Compound & Symmetry & System & measured & Functional & Remark & Result \\
\hline
orthorhombic Sr$_2$BaSiO$_5$ & Fmmm, orthorhombic & - & - & HSE06 & - & theoretical electronic band gap 4.91 eV \\
orthorhombic GaAl$_4$N$_5$ & Immm, orthorhombic & - & - & HSE06 & - & theoretical electronic band gap 4.56 eV \\
HfTiNbN3 & I4mm & - & - & HSE12s & - & theoretical electronic band gap 0.00 eV \\
Ir3Si2 & P-3m1 & - & - & HSE06 & - & near-Fermi-level density of states (DOS, window half-width ≈ 0.2 eV) 0.177 states/eV per atom \\
MoWTe4 & P-3m1 & 2 + 2 superlattice & - & rVV10 & - & isotropic average of the lattice thermal conductivity tensor at 300 K 13.69 W m-1 K-1; κ$_L$ (⊥ c, 300 K) 19.91 W m-1 K-1; mean κ$_{lat}$ of the monoisotopic crystal at T = 300 K 14.31 W m-1 K-1 \\
rhombohedral Cd$_2$RbBO$_3$BrCl & R3, rhombohedral & - & - & r²SCAN & - & atomic volume 26.4 Å³/atom \\
monoclinic AlPtF$_6$ & C2/m, monoclinic & on the lattice of PtInF6 & - & vdW-DF3-opt1 & doubtful: the average over energy may be far from the value at the Fermi level itself, and can even change the other way & near-Fermi-level density of states (DOS, window half-width ≈ 0.2 eV) 0.690 states/eV per atom \\
tetragonal TiSi$_4$C$_5$ & I$\bar{4}$m2, tetragonal & - & - & GFN1-xTB (tight binding) & - & lowest optical phonon frequency at Γ (imaginary shown as negative) 137.0 cm^-1 \\
orthorhombic In$_4$P$_3$Bi & Amm2, orthorhombic & - & - & PET-MAD-S 1.6 (machine-learned potential) & - & atomic volume 28.5 Å³/atom \\
Al3P2As & P3m1 & -0.75% uniaxial strain along [1-100] & - & HSE06+BSE & - & refractive index at 589 nm including excitonic effects 3.211 \\
Zn2AlBiO6 & R3 & -3% biaxial strain in the (11-20) plane & - & PET-OMat-S (machine-learned potential) & - & strain energy per atom 16.06 meV/atom; mean in-plane normal stress in the tension-positive convention -7.949 GPa \\
half-Heusler PtTiGe & F$\bar{4}$3m, cubic & -1.6% biaxial strain in the (001) plane & - & PET-OMat-S (machine-learned potential) & without LO-TO splitting & highest Γ-point phonon frequency 242 cm^-1 \\
CrB-type calcium monosilicide & - & -1% uniaxial strain along [100] & CaSi (Cmcm): highest zone-centre phonon 355.9 cm⁻¹ (film, micro-Raman at room temperature) & r²SCAN & without LO-TO splitting & highest Γ-point phonon frequency 378 cm^-1 \\
orthorhombic ZnMgO$_2$ & Pmmn, orthorhombic & at 12 GPa & ZnMgO2 (alloy, P63mc): band gap 4.5 eV (film) & HSE06 & - & theoretical electronic band gap 4.63 eV \\
Zr4SnPN2 & P-6m2 & - & - & MACE-MPA-0 (machine-learned potential) & - & Voigt–Reuss–Hill shear modulus 86.02 GPa; Hill-averaged Young's modulus 220.4 GPa; elastic modulus C$_{11}$ 265.2 GPa; elastic modulus C$_{12}$ 107.3 GPa; elastic modulus C$_{13}$ 123.6 GPa; elastic modulus C$_{33}$ 274.9 GPa \\
cubic HgMg$_3$O$_4$ & P$\bar{4}$3m, cubic & - & - & PBEsol & - & electron band mass 0.22 mₑ \\